Hg3Mg5S5Se3 (space group No. 156) by DFT (PBEsol) → Hill-averaged shear modulus G_H 15.82 GPa, Hill Young's modulus E_H 43.22 GPa, single-crystal elastic constant C11 77.67 GPa, single-crystal elastic constant C12 47.65 GPa, single-crystal elastic constant C13 38.20 GPa
AlAs2Ga3Sb2 (space group No. 156) by DFT (PBEsol) → Hill-averaged shear modulus G_H 33.14 GPa, Hill Young's modulus E_H 83.83 GPa, single-crystal elastic constant C11 107.1 GPa, single-crystal elastic constant C12 41.95 GPa, single-crystal elastic constant C13 27.31 GPa, single-crystal elastic constant C33 127.7 GPa
Al4BaGa2 (space group No. 65) by PET-OMAD-S (machine-learned potential) → Hill-averaged shear modulus G_H 23.81 GPa, Hill Young's modulus E_H 62.03 GPa, ν (Hill average) 0.303, polycrystalline longitudinal sound velocity 4.356 km s⁻¹, aggregate shear-wave velocity V_S 2.317 km s⁻¹, Debye temperature from elastic wave velocities 281.3 K
Rb2CsNbSe4 (space group I-42m) by SevenNet-0 (machine-learned potential) (remark: doubtful: it relaxed to a cell whose proportions differ from the given one's by over 8%) → Hill-averaged shear modulus G_H 1.28 GPa, Hill Young's modulus E_H 3.71 GPa, single-crystal elastic constant C11 14.53 GPa, single-crystal elastic constant C12 13.19 GPa, single-crystal elastic constant C13 9.32 GPa, single-crystal elastic constant C33 12.85 GPa
Cl4KRb2Tl (space group No. 10) by DFT (PBEsol) → Hill-averaged shear modulus G_H 8.61 GPa, Hill Young's modulus E_H 22.37 GPa, ν (Hill average) 0.300, polycrystalline longitudinal sound velocity 2.933 km s⁻¹, aggregate shear-wave velocity V_S 1.569 km s⁻¹
BMg3N3 (space group No. 123), at 10 GPa by PET-OMAD-S (machine-learned potential) → Hill-averaged shear modulus G_H 63.53 GPa, Hill Young's modulus E_H 168.6 GPa, single-crystal elastic constant C11 328.4 GPa, single-crystal elastic constant C12 75.76 GPa, single-crystal elastic constant C13 85.85 GPa, single-crystal elastic constant C33 308.8 GPa
AlCu2Ta (space group No. 123) by PET-OMat-S (machine-learned potential) → Hill-averaged shear modulus G_H 64.44 GPa, Hill Young's modulus E_H 169.3 GPa, single-crystal elastic constant C11 204.2 GPa, single-crystal elastic constant C12 121.8 GPa, single-crystal elastic constant C13 134.0 GPa, single-crystal elastic constant C33 175.8 GPa
alpha-SnS (space group Pnma), at 4.5 GPa by r2SCAN meta-GGA → Hill-averaged shear modulus G_H 30.13 GPa, Hill Young's modulus E_H 76.35 GPa, ν (Hill average) 0.267, polycrystalline longitudinal sound velocity 4.143 km s⁻¹, aggregate shear-wave velocity V_S 2.335 km s⁻¹; vs experimental value: SnS (Pnma) at ambient pressure: shear modulus = 14.5 GPa (ultrasonic pulse echo), Young's modulus = 39.6 GPa (ultrasonic pulse echo), Poisson's ratio = 0.251 (polycrystal, 97% dense, ultrasonic longitudinal and transverse speeds), longitudinal speed of sound = 3715 m/s (ultrasonic pulse echo), transverse speed of sound = 1701 m/s (ultrasonic pulse echo)
InLiTe2 (space group No. 166) by PET-MAD-S 1.6 (machine-learned potential) → Hill-averaged shear modulus G_H 23.47 GPa, Hill Young's modulus E_H 57.18 GPa, single-crystal elastic constant C11 69.09 GPa, single-crystal elastic constant C12 22.17 GPa, single-crystal elastic constant C13 17.18 GPa, single-crystal elastic constant C33 55.74 GPa
GeMgP4SiZn (space group No. 82) by SevenNet-l3i5 (machine-learned potential) → Hill-averaged shear modulus G_H 29.09 GPa, Hill Young's modulus E_H 76.66 GPa, single-crystal elastic constant C11 97.00 GPa, single-crystal elastic constant C12 56.79 GPa, single-crystal elastic constant C13 57.69 GPa, single-crystal elastic constant C33 92.81 GPa
MgPb3S2Se2 (space group R3m) by MACE-MPA-0 (machine-learned potential) → Hill-averaged shear modulus G_H 22.92 GPa, Hill Young's modulus E_H 59.66 GPa, single-crystal elastic constant C11 74.19 GPa, single-crystal elastic constant C12 33.85 GPa, single-crystal elastic constant C13 39.24 GPa, single-crystal elastic constant C33 77.79 GPa
Ag2CdSiS3Se (space group Cm) by MACE-MPA-0 (machine-learned potential) → Hill-averaged shear modulus G_H 14.96 GPa, Hill Young's modulus E_H 40.83 GPa, ν (Hill average) 0.364, polycrystalline longitudinal sound velocity 3.898 km s⁻¹, aggregate shear-wave velocity V_S 1.800 km s⁻¹, Debye temperature from elastic wave velocities 209.6 K
Ag2GaGeInO6 (space group No. 5) by MACE-MPA-0+D3(BJ) (machine-learned potential) → Hill-averaged shear modulus G_H 32.84 GPa, Hill Young's modulus E_H 88.85 GPa, highest zone-center phonon frequency of the computed cell 609.7 1/cm, excess enthalpy over a mechanical mixture of C2/m Ag2In2GeO6 and C2/m Ag2Ga2GeO6 12.10 meV per atom, ν (Hill average) 0.353, polycrystalline longitudinal sound velocity 4.854 km s⁻¹
Cs3RbI4 (space group Cmmm) by PET-OMat-S (machine-learned potential) → Hill-averaged shear modulus G_H 3.97 GPa, Hill Young's modulus E_H 10.28 GPa, ν (Hill average) 0.296, polycrystalline longitudinal sound velocity 1.977 km s⁻¹, aggregate shear-wave velocity V_S 1.064 km s⁻¹, Debye temperature from elastic wave velocities 90.96 K
CsLaO8S2 (space group No. 164) by DFT (PBEsol) → Hill-averaged shear modulus G_H 10.66 GPa, Hill Young's modulus E_H 27.28 GPa, single-crystal elastic constant C11 49.12 GPa, single-crystal elastic constant C12 24.10 GPa, single-crystal elastic constant C13 9.84 GPa
AgO4TaTl2 (space group No. 8) by SevenNet-l3i5 (machine-learned potential) → Hill-averaged shear modulus G_H 8.38 GPa, Hill Young's modulus E_H 22.87 GPa, ν (Hill average) 0.364, polycrystalline longitudinal sound velocity 2.236 km s⁻¹, aggregate shear-wave velocity V_S 1.033 km s⁻¹, Debye temperature from elastic wave velocities 127.4 K